Calculated properties

formula; symmetry; lab value; theory; remark; result
Li2Mg2PtSr; P-3m1, no. 164; -; GGA-PBEsol; -; volume 23.4 Å³ per atom
byströmite (MgO6Sb2); -; -; DD-r²SCANH with spin-orbit coupling; -; excess of the least direct gap over the band gap by DD-r2SCANH 0.00 eV
TcAlSi; C2/m; -; r²SCAN+rVV10; -; "hole mass in the heaviest direction 29.03 mₑ; holes' distance to the next band at their edge 0.76 eV; electrons' least distance to the next band, among the states near their edge 0.97 eV; holes' least distance to the next band, among the states near their edge 0.60 eV; mean mass of the heavier carrier 0.59 mₑ; contrast between the electrons' and the holes' directions 34.2"
CInNb2 MAX phase; -; -; r²SCAN; -; phonon-limited resistivity at 300 K 24.2 μΩ cm
Ba2LaNbO6; C2/m; -; r²SCAN; -; "electronic permittivity 4.49; lowest optical vibration at Γ 64 cm⁻¹; highest vibration at Γ, with the longitudinal shift 763 cm⁻¹; mean frequency of the polar vibrations 118 cm⁻¹"
CuLa3S7Sn; P63, no. 173; -; r²SCAN; -; magnetic moment 0.00 μB per atom
GaNaO4Zn2; Pmn21, no. 31; -; r²SCAN; -; magnetic moment 0.00 μB per atom
Ca2H2Te3; R-3m, no. 166; -; r²SCAN+rVV10; -; "density 3.93 g/cm³; energy above competing phases 171 meV/atom; cohesive energy 3.30 eV/atom"
BiISe; Pnma, no. 62; BiISe (Pnma): highest zone-centre phonon 181 cm⁻¹ (film, Raman); r²SCAN+rVV10; without LO-TO splitting; highest zone-center phonon 178 cm⁻¹
As2BaInLi; I-4m2, no. 119; -; HSE; -; calculated band gap 0.91 eV
Rb2HgO2; I4/mmm; -; HSE; -; "calculated least direct gap 3.64 eV; density 5.37 g/cm³; energy above competing phases -230 meV/atom"
Cs2LiPS4; C2/c, no. 15; -; r²SCAN; -; "density 2.89 g/cm³; energy above competing phases -39 meV/atom; cohesive energy 3.48 eV/atom"
BLa3O6; Cmc21, no. 36; -; r²SCAN; -; "electronic permittivity 3.90; lowest optical vibration at Γ 65 cm⁻¹; highest vibration at Γ, with the longitudinal shift 1231 cm⁻¹; mean frequency of the polar vibrations 179 cm⁻¹"
SrCaZr2O6; Pmn21; -; r²SCAN; -; calculated band gap 4.48 eV
Cu2O; Pn-3m; -; r²SCAN+rVV10; -; "field gradient Vzz at Cu -8.16 10²¹ V/m²; asymmetry η of the gradient at Cu 0.00; quadrupole resonance frequency of ⁶³Cu 21.70 MHz; quadrupole coupling of ⁶³Cu 43.40 MHz"
InS3; C2; -; HSE; -; "calculated least direct gap 1.97 eV; density 2.98 g/cm³; energy above competing phases 92 meV/atom"